Simulation summary

PET-OMAD-S (machine-learned potential) predicts that Ta3VC4 (space group #11) has a volume of 10 Å³/atom. MS2 gives Ga3As2Sb (space group I-4m2) a volume of 25 Å³/atom. r²SCAN gives Zn3InGaO6 (space group R3m) a volume of 12 Å³/atom. PBEsol gives TaNbCN (space group #156) ((11-20) biaxial strain, ε = -2.4%) a volume of 13 Å³/atom. PBE+D3 predicts that wurtzite gallium antimonide (space group #186) has a volume of 29 Å³/atom. GFN1-xTB (tight binding) gives WMoS2Se2 (space group #156) (-2% [11-20] uniaxial strain) a volume of 18 Å³/atom. PBE predicts that KYS2 (space group #166) has a volume of 26 Å³/atom. Measurements on it find a volume of 25.54 Å³/atom (293 K, diffraction). PET-OMAD-S (machine-learned potential) gives TlSrHg2 (space group Fm-3m) a volume of 27 Å³/atom. PBE gives SnGe3O8 (space group #47) ((001) biaxial strain, ε = +1.5%) a volume of 11 Å³/atom. PBE+D3(BJ) gives AlNbN2Br2 (space group #6) ((100) biaxial strain, ε = +0.5%) a volume of 17 Å³/atom. PET-OMat-S (machine-learned potential) predicts that Cs2Sn2Cl3Br3 (space group #115) has a volume of 39 Å³/atom. GFN1-xTB (tight binding) predicts that WSSe (space group #187) has a volume of 18 Å³/atom.